First-principles data

Formula	System	Theory	Average volume per atom [Å^3/atom]	expt.
hcp zirconium	pressure: 3 GPa	EAM (force field)	22.7	Zr (P63/mmc) at ambient pressure: volume 23.28 Å³/atom (diffraction)
rutile ruthenium(IV) oxide	(001)-plane biaxial strain: -3%	PBE	10.3	unstrained RuO2 (P42/mnm): volume 10.46 Å³/atom (diffraction)